DFT results

Y3MgC (space group Pm-3m)
functional: r²SCAN
net spin moment: 0.22 μB per atom

orthorhombic LuFeO$_3$
functional: r²SCAN+U
theoretical energy gap: 2.74 eV
measured: band gap = 2.06 eV (orthorhombic perovskite, powder, UV-vis absorbance)

Ba$_6$Y$_3$Cu$_9$O$_{20}$ (space group No. 47)
functional: r²SCAN
first-neighbor distance r(Cu–O): 1.77 angstrom
first-neighbor distance r(Y–O): 2.39 angstrom
first-neighbor distance r(Ba–O): 2.70 angstrom

CuUCl$_6$ (space group No. 12)
functional: r²SCAN+rVV10
spontaneous magnetization: 0.059 T